| compound | space group | method | result | experiment |
|---|---|---|---|---|
| tetragonal indium bismuthide | P4/nmm | vdW-DF3-opt2 | density 8.88 g/cm³; energy above competing phases 1 meV/atom; states at Fermi level 0.21 per eV per atom | - |
| tetragonal ordered Ga₀.₁₂₅Al₀.₈₇₅ | P4/mmm | DFT-r2SCAN | energy of formation 0.03 eV/atom | - |
| tetragonal AgBiTi₂O₆ | I4mm | DFT-r2SCAN | energy of formation -2.31 eV/atom | - |
| trigonal ScHf₄Ti₂C | P3̄m1 | DFT-r2SCAN | volume 19.1 Å³/atom | - |
| tetragonal ScAu₂Bi | P4/mmm | DFT-r2SCAN | calculated band gap 0.00 eV | - |
| Th7Ni3 | P63mc | DFT-r2SCAN | volume 25.9 Å³/atom | volume = 26.23 Å³/atom (diffraction) |
| monoclinic TlCdAsTe₃ | Pc | DFT-HSE06 | calculated least direct gap 1.16 eV | - |
| cubic Li₂AuZn | F4̄3m | DFT-r2SCAN | least plasma energy over polarisations 7.60 eV; share of sunlight that a flat surface absorbs 16 %; plasmonic quality −ε1/ε2 at 633 nm 3.46; reflectance at 633 nm 88 %; transmittance of daylight through a film 10 nm thick 47 % | - |
| monoclinic antimony(III) sulfide | P2₁/m | r²SCAN+rVV10 | volume 25.0 Å³/atom | Sb2S3 (Pnma): volume = 24.37 Å³/atom (diffraction) |
| CuAu-ordered copper gallium disulfide | P4̄m2 | DFT-HSE06 | energy of formation -0.72 eV/atom | - |
| SrAg2Sn2 | I4/mmm | r²SCAN+rVV10 | density 7.13 g/cm³; energy above competing phases -9 meV/atom; cohesive energy 3.44 eV/atom; states at Fermi level 0.31 per eV per atom | - |
| cubic thorium diselenide | Fm3̄m | DFT-r2SCAN | energy of formation -2.01 eV/atom | - |
| Li3MgPt2Ge2 | P-4m2 | DFT-r2SCAN | volume 14.2 Å³/atom | - |
| monoclinic HfZrSe₃ | C2/m | DFT-r2SCAN | energy of formation -1.51 eV/atom | - |
| rhombohedral KSrF₃ | R3c | DFT-HSE06 | calculated least direct gap 8.33 eV | - |
| hexagonal SrTi₃Sn₅ | P6/mmm | DFT-r2SCAN | highest vibration at Γ, without the longitudinal shift 275 cm⁻¹; lowest optical vibration 58 cm⁻¹; frequency of Sr in step with its own copies 79 cm⁻¹ | - |
| orthorhombic TiAlSi | Cmcm | DFT-r2SCAN | net moment 0.00 μB/atom | - |
| hexagonal CsAgSe | P6₃/mmc | HSE06+D3 | net moment 0.00 μB/atom | - |
| CsIn3Al2Te8 | C2/m | r²SCAN+rVV10 | energy above competing phases 22 meV/atom | - |
| orthorhombic SrPtH₄ | Immm | DFT-PBEsol | density 6.71 g/cm³ | - |
| cubic Pd₃HgH | Pm3̄m | PET-OMAD, quasi-harmonic to first order, on a structure that the potential relaxed and DFT didn't | thermal expansion along c at 300 K by a learned potential 15.5 10⁻⁶/K | - |
| cubic Ba₂TiSnO₆ | Fm3̄m | DFT-r2SCAN | electronic permittivity 4.87; lowest optical vibration at Γ 127 cm⁻¹; highest vibration at Γ, with the longitudinal shift 755 cm⁻¹ | - |
| tetragonal perovskite RbTaO3 | P4mm | DFT-r2SCAN | density 7.86 g/cm³; energy above competing phases 21 meV/atom; cohesive energy 6.28 eV/atom | - |
| Na2PdH3 | Immm | linear response in r²SCAN | electron-phonon coupling λ in r2SCAN 0.48 | - |